Simulation summary

formula & space group & method & result & experimental value \\
\hline
Zr10CuSn7 & P-31m & r2SCAN & Zr 4d contribution to N(E_F) in states per eV per Zr atom 0.84; Cu 3d contribution to N(E_F) in states per eV per Cu atom 0.14; Sn 5s contribution to N(E_F) in states per eV per Sn atom 0.008; Sn 5p contribution to N(E_F) in states per eV per Sn atom 0.12 & - \\
Au2F & C2 & r2SCAN & real part of the relative permittivity at 633 nm 2.0; imaginary part of the dielectric function at 633 nm 4.9 & - \\
BaCa2Ga & Cmcm & r2SCAN & average QTAIM charge of Ba 0.94 e; average QTAIM charge of Ca 0.94 e; average QTAIM charge of Ga -2.83 e & - \\
Rb2OsO2Br4 & I4/mmm, no. 139 & r2SCAN+rVV10 shifted to the HSE06 gap & absorption threshold for vertical transitions at α = 1 μm⁻¹ 3.91 eV; calculated absorption onset energy minus bandgap 1.03 eV; absorption threshold for vertical transitions at α = 10 μm⁻¹ 4.12 eV; direct-transition absorption coefficient α(589 nm) 0.00 per μm; limiting efficiency of a 0.5-micrometre-thick solar cell based on the direct absorption spectrum 1.2 % & - \\
Y2RhAgGa4 & Amm2 & r2SCAN & ρλ along the worst axis 22.0 ×10⁻¹⁶ Ω m² & - \\
Tl3La2ScS6 & C2/m, no. 12 & r2SCAN+rVV10 & nearest-neighbour bond length d(Sc–S) 2.63 angstrom; nearest-neighbour bond length d(La–S) 2.87 angstrom; nearest-neighbour bond length d(Tl–S) 3.16 angstrom & - \\
In2AlCrTe6 & C2/c, no. 15 & r2SCAN+rVV10 & density-of-states mass of conduction electrons 2.1 m0; effective DOS N_c (T = 300 K) 7.9e+19 per cm³; energy of the next same-spin conduction band above the lowest conduction band 0.13 eV; m_h 0.63 m0; m_h* (DOS) 1.1 m0; 300 K effective density of valence-band states N_V 2.9e+19 per cm³ & - \\
RbYCoCl6 & C2, no. 5 & r2SCAN+U+rVV10 & formation energy from the elements -2.0 eV/atom & - \\
MgTiPd14 & P4/mmm, no. 123 & r2SCAN & ρλ along the worst axis 13.8 ×10⁻¹⁶ Ω m² & - \\
RuPSe & P21/c, no. 14 & r2SCAN & valence-band hole effective mass at an angle of 7° to a 0.31 m0; hole eff. mass (b direction) 1.2 m0; valence-band hole effective mass at an angle of 7° to the reciprocal axis c* 2.0 m0 & - \\
C12H14Cl4N4O2Pt & P-1, no. 2 & r2SCAN+rVV10 & elastic modulus c45 4.6 GPa; elastic modulus c46 -0.4 GPa; elastic modulus c56 -6.5 GPa & - \\
Y3Mg3Ag2Ga & P-62m, no. 189 & r2SCAN & nearest-neighbour bond length d(Mg–Ga) 2.78 angstrom; nearest-neighbour bond length d(Mg–Ag) 2.95 angstrom; nearest-neighbour bond length d(Y–Ag) 3.11 angstrom & - \\
K3NaZn2Ge2 & Pm, no. 6 & r2SCAN & nearest-neighbour bond length d(Zn–Ge) 2.40 angstrom; nearest-neighbour bond length d(Na–Ge) 3.24 angstrom; nearest-neighbour bond length d(K–Ge) 3.42 angstrom; smallest potassium–potassium separation d_min 3.46 angstrom; nearest-neighbour bond length d(K–Na) 3.48 angstrom & - \\
ScPt5Zn4 & P4/mmm, no. 123 & r2SCAN & V/N 15 Å^3/atom & - \\
CsPdH & Cmcm & r2SCAN+rVV10 & hole effective mass along the c axis 0.57 m0 & - \\
ScHf5Zr6 & Cmmm, no. 65 & r2SCAN & σ_abs/V for a small spherical nanoparticle in water at λ = 400–700 nm 18 μm²/μm³; σ_abs/V for a small spherical nanoparticle in water at λ = 700–1350 nm 5.0 μm²/μm³ & - \\
manganese aluminum boride (Mn2AlB2) & P4/mbm, no. 127 & r2SCAN & solar absorptance of an opaque sample 49 %; T_lum (film thickness 10 nm) 21 %; energy width ΔE of the hyperbolic window 0.00 eV; average interband contribution to Im(ε) in the 800–2500 nm range 27 & - \\
CaAu8Sn3 & R3m, no. 160 & r2SCAN & calcium electric field gradient (V_zz) -0.22 ×10²¹ V/m²; Ca-site field-gradient asymmetry parameter 0.00; magnitude of e²qQ/h at the Ca site 0.213 MHz; highest NQR transition frequency for Ca 0.046 MHz & - \\
Na4In3RuO8 & R-3m, no. 166 & r2SCAN & n(In 5s) per atom summed over filled states 0.6; band center ε_5s − E_VBM of occupied In states -6.50 eV; n(In 5p) per atom summed over filled states 0.7; band center ε_5p − E_VBM of occupied In states -4.96 eV; n(Ru 4d) per atom summed over filled states 6.3; band center ε_4d − E_VBM of occupied Ru states -2.25 eV & - \\
La3Mg2Al & P4/mmm, no. 123 & r2SCAN & elastic modulus c11 49.9 GPa; elastic modulus c12 30.0 GPa; elastic modulus c13 31.3 GPa; elastic modulus c33 48.8 GPa; elastic modulus c44 37.0 GPa; elastic modulus c66 37.7 GPa & - \\
CuAl2O4 & I41/amd & r2SCAN+U & V/N 9 Å^3/atom & CuAl2O4 (Fd-3m): volume = 9.33 Å³/atom (diffraction) \\
K2SeCl8 & C2/m, no. 12 & r2SCAN+rVV10 shifted to the HSE06 gap & long-wavelength index of refraction 2.02; optical permittivity ε_opt 4.10; refractive index at a wavelength of 589 nm 2.17; long-wavelength birefringence 0.273; birefringence at 589 nm 0.389; Abbe value 7.4 & - \\
Cs6NbP4 & P63mc, no. 186 & r2SCAN+rVV10 & Nb 4d contribution to N(E_F) in states per eV per Nb atom 0.030; P 3p contribution to N(E_F) in states per eV per P atom 1.63 & - \\
Y3Fe4B4C3 & I4/mmm & r2SCAN & Y 4d contribution to N(E_F) in states per eV per Y atom 0.16; Fe 3d contribution to N(E_F) in states per eV per Fe atom 0.57; B 2p contribution to N(E_F) in states per eV per B atom 0.12; C 2p contribution to N(E_F) in states per eV per C atom 0.14 & - \\